Within DFT-PBEsol, a neutral Ti vacancy in TiSiO4 (C2/m) (36-atom cell, from the pure elements) (remark: doubtful: the cell isn't fully relaxed) is found to have a formation energy E_f of 12.91 eV.

The (010) face of Ge₂N₂O (Cmc2₁) (8.8 Å film) was studied in HSE06@PBE, where its calculated minimum direct band gap equals 2.905 eV.

The (10-10) face of Mg₂SnZn₃S₃Se₃ (P31m) (6.0 Å film) was studied in DFT-PBE, where its surface energy γ equals 0.29 J/m2.

Within WC, a neutral Ni-on-Si antisite defect in nickel disilicide (NiSi₂) (Fm-3m) (24-atom cell, Ni-rich) (remark: doubtful: it includes the strain energy of another functional's geometry) is found to have a formation energy E_f of -0.90 eV.

BiSbS₃ (Cm) was studied in PBE+D3(BJ), where its lattice parameter a equals 14.24 angstrom, its b equals 3.847 angstrom, its unit-cell edge length c equals 8.844 angstrom, its mass per unit volume equals 5.870 g/cc, its nearest-neighbor distance averaged over all atoms equals 2.568 angstrom and its β (conventional cell) equals 94.13 degrees.

Within DFT-PBEsol, a film, in (100) orientation, of hafnium monosilicide (HfSi) (about 10 Å thick) is found to have a DOS within ~0.2 eV of EF of 0.510 states/eV per atom.

quartz (silicon dioxide) (P3₂21) was studied in PBEsol+D3 (remark: doubtful: it includes the strain energy of another functional's geometry), where its formation energy per atom equals -2.74 eV atom⁻¹. As measured, it has a formation enthalpy of -910.94 kJ/mol (alpha, 298 K).

Within DFT-PBEsol, the (100) surface of TaVP2 (Imm2) (4.8 Å film) is found to have a nearest-neighbor distance averaged over all atoms of 2.359 angstrom, a vertical distance between the film's topmost and bottommost nuclei of 3.235 angstrom and a minimum interatomic distance of 2.230 angstrom.

An atomically thin sheet of HfPt₂S₆ (C2/m) (1 layer) was studied in PBE+D3(BJ), where its nearest-neighbor distance averaged over all atoms equals 2.416 angstrom, its thickness t measured between outermost atomic centres equals 2.992 angstrom, its lattice parameter a equals 3.569 angstrom and its b equals 17.78 angstrom.

AlAg (R-3m) was studied in DFT-PBEsol, where its DOS within ~0.4 eV of EF equals 0.362 states/eV per atom.

GaAlAsSb (P3m1) was studied in MACE-MPA-0 (machine-learned potential), where its cell volume per atom equals 26.4 Å^3/atom.

Within DFT (LDA), a sheet of 3R-MoS2 (R3m) (2 layers) (remark: doubtful) is found to have a valence band maximum below the vacuum level of 5.56 eV. Experimentally, MoS2 (2H monolayer, P63/mmc) has an ionisation energy of 6.02 eV (monolayer, UPS).

A neutral W-on-Nb antisite defect in NbW₂CrP₂ (P4mm) (24-atom cell) was studied in AM05, where its DOS within ~0.4 eV of EF equals 0.584 states/eV per atom.

GaAlSb₂ (R3m) was studied in DFT-PBE, where its calculated band-gap energy equals 0.55 eV.

A neutral vacant O site (5-fold site) in RbNaH₂O₂ (Pm) (under +1% of biaxial strain in the (001) plane (on the ordered crystal's own axes), 36-atom cell) was studied in DFT-PBE, where its average displacement of first-nearest-neighbor atoms away from the defect site equals -1.782 angstrom and its largest atomic shift in the host crystal equals 1.871 angstrom.

Within DFT (r2SCAN), a neutral H interstitial in Pt4GeSi3 (Pm) (32-atom cell) is found to have a largest atomic shift in the host crystal of 0.282 angstrom.

Within PET-OMAD-S (machine-learned potential), As-site Si (site 3 of 8) in As₄P (Cm) (1 in 24) (remark: doubtful: it includes the strain energy of another functional's geometry) is found to have a substitution energy E_sub of 0.11 eV.

Within DFT-PBE, a neutral H interstitial in Li4Sr (P63/mmc) (30-atom cell, Li-rich) is found to have a formation energy E_f of -0.63 eV.

Within PET-OMat-S+D3(BJ) (machine-learned potential), a neutral Sb vacancy (site 3 of 5) in In2Al3Sb5 (Cm) (30-atom cell, from the pure elements) is found to have a formation energy E_f of 2.86 eV.

Within MACE-MPA-0 (machine-learned potential), the (010) face of Ga₃AsSb₂ (Imm2) (19.3 Å film) is found to have a surface energy γ of 0.41 J/m2.

Within DFT-PBE, AlIn₂GaO₆ (R3) is found to have a cell volume per atom of 11.0 Å^3/atom.

Within PBE+D4, the (10-10) face of KTlCl₂ (P-3m1) (11.2 Å film) (remark: doubtful: it includes the strain energy of another functional's geometry) is found to have a surface energy γ of 0.23 J/m2.

The (010) surface of Ge7C (Cm) (7.6 Å film) was studied in PBE+D3, where its valence band maximum below the vacuum level equals 4.63 eV.

Ir-site Pt in A15 Ti₃Ir (Pm-3n) (1 in 8) was studied in DFT-PBEsol, where its lattice parameter a equals 4.954 angstrom, its ⟨d⟩ from the doped site to its 12 NNs equals 2.784 angstrom and its volume change per atom equals 0.204 %.